Computed values

Q: What does r2SCAN give for Ga$_{2}$SiS (I$\bar{4}$2d, #122) (+2% axial strain along [100] at fixed cross-section)?
A: The mean NN distance is 2.405 Å, the smallest first-neighbour distance of sulfur is 2.458 Å and the longest center-to-vertex distance in the S coordination polyhedron is 2.468 Å.

Task: estimate the HSEsol result for RbLi2BN2 (I4/mmm).
Answer: calculated bandgap energy 4.36 eV

Task: estimate the PBEsol result for In2AlN2As (P3m1).
Answer: lowest optical phonon frequency at Γ (imaginary shown as negative) 21.18 1/cm

Task: estimate the PBEsol result for NiCu2In4 (R-3m).
Answer: N(E) within ~0.2 eV of E$_{F}$ 0.428 states/eV per atom

Task: estimate the HISS result for InGaSe$_{2}$I$_{2}$ (Cm, #8) (+0.75% biaxial strain parallel to (010)).
Answer: calculated bandgap energy 2.44 eV

Q: What does PBE0-1/3 give for Cd$_{3}$ZnTe$_{4}$ (Amm2, #38) (+3% uniaxial strain parallel to [100])?
A: The calculated minimum direct energy gap is 2.684 eV, the strain energy is 4.199 meV/atom and the longitudinal stress in uniaxial tension (+) or compression (−) is 1.337 GPa.

Task: estimate the PBEsol result for NaCuSe (Cmcm, #63) (at a pressure of 8 GPa).
Answer: volume per atom 17.4 Å³ per atom
Experiment gives NaCuSe (P4/nmm) at ambient pressure a volume of 19.11 Å³/atom (diffraction).

Task: estimate the optB88-vdW result for CaMnS$_{2}$O$_{8}$ (C2/m, #12).
Answer: E$_{f}$ -2.01 eV atom⁻¹

Task: estimate the PBEsol result for MoPt2Au2 (P-3m1).
Answer: lowest optical phonon frequency at Γ (imaginary shown as negative) 33.21 1/cm

Q: What does WC give for Sc$_{2}$InAlN$_{4}$ (P4mm, #99)?
A: The calculated bandgap energy is 0.19 eV.

Q: What does r2SCAN give for Zr$_{4}$V$_{3}$CrGe$_{4}$ (C2/m, #12) (at a pressure of 15 GPa) (remark: without LO-TO splitting)?
A: The highest Γ-point phonon frequency is 349 1/cm.

Q: What does r2SCAN give for TiV$_{2}$Mn (Immm, #71)?
A: The N(E) within ~0.4 eV of E$_{F}$ is 0.978 states/eV per atom.

Q: What does LDA give for In$_{3}$GaTe$_{10}$ (Cm, #8) (remark: doubtful: it includes the strain energy of another functional's geometry)?
A: The In$_{2}$Te$_{5}$–Ga$_{2}$Te$_{5}$ mixing energy (Cc endmembers as reference) is 0.808 meV/atom.

Task: estimate the r2SCAN result for Na$_{3}$VH$_{6}$ (R$\bar{3}$, #148) (remark: doubtful: the run may have ended in a false, metastable or unconverged electronic or spin state).
Answer: E$_{f}$ -0.17 eV atom⁻¹

Q: What does r2SCAN give for CsClF$_{6}$ (R$\bar{3}$, #148)?
A: The E$_{f}$ is -1.29 eV atom⁻¹.

Task: estimate the HSE06 result for Pt2CuGa2 (P-3m1) (remark: without LO-TO splitting).
Answer: highest Γ-point phonon frequency 216 1/cm

Task: estimate the r²SCAN+D3(BJ)-ATM result for LuInGa$_{2}$N$_{4}$ (I$\bar{4}$, #82).
Answer: CBM effective mass 0.21 m_e

Q: What does HSE06 give for KNaLiAs (R3m, #160)?
A: The calculated minimum direct energy gap is 0.585 eV.

Task: estimate the PBEsol result for Ga2AlPSb2 (I-4m2).
Answer: lowest optical phonon frequency at Γ (imaginary shown as negative) 54.34 1/cm

Q: What does r2SCAN give for BaAl2B2O7 (R32)?
A: The static k value is 5.8.

Task: estimate the r2SCAN result for K2GeBr4 (C2/m) (+1% biaxial strain in the (001) plane).
Answer: strain energy 0.573 meV/atom and average in-plane stress (tensile positive) 0.283 GPa

Q: What does r2SCAN give for LaPtSi3 (I4mm) (on the lattice of LaPtGe3)?
A: The N(E) within ~0.2 eV of E$_{F}$ is 0.276 states/eV per atom.

Task: estimate the r2SCAN result for A15 V$_{3}$Al.
Answer: N(E) within ~0.2 eV of E$_{F}$ 1.194 states/eV per atom, spin polarization near E$_{F}$ -19.77 % and largest atomic spin magnetic moment 0.454 Bohr magnetons

Q: What does BEEF-vdW give for Y$_{2}$Sc$_{2}$AlN$_{5}$ (R3m, #160)?
A: The volume per atom is 12.2 Å³ per atom.

Task: estimate the SOGGA result for Li$_{2}$MgZnSb$_{2}$ (P$\bar{4}$m2, #115) (remark: doubtful).
Answer: CBM effective mass 0.32 m_e

Task: estimate the MACE-MPA-0 (machine-learned potential) result for ZnAl$_{2}$SnN$_{4}$ (I$\bar{4}$, #82) (remark: without LO-TO splitting).
Answer: highest Γ-point phonon frequency 665 1/cm

Task: estimate the r2SCAN result for NbMo$_{2}$Al (Ama2, #40).
Answer: volume per atom 15.8 Å³ per atom

Task: estimate the HSEsol+SOC result for ZrAuCuSn (Pmmm, #47).
Answer: calculated bandgap energy 0.00 eV

Q: What does PBEsol+SOC give for Fe3Pt3Sb2As (P-6) (on the lattice of Fe3Ni3Sb2As)?
A: The magnetic moment per atom is 0.74 Bohr magnetons per atom.

Task: estimate the DSH result for InAlPAs (P3m1) (-1.5% uniaxial strain along [1-100]).
Answer: calculated bandgap energy 2.08 eV

Q: What does HSE06 give for CdTl4Sb4Se (R3m)?
A: The calculated bandgap energy is 0.00 eV.

Task: estimate the HSE06 result for La$_{2}$PtCu (Amm2, #38).
Answer: calculated bandgap energy 0.00 eV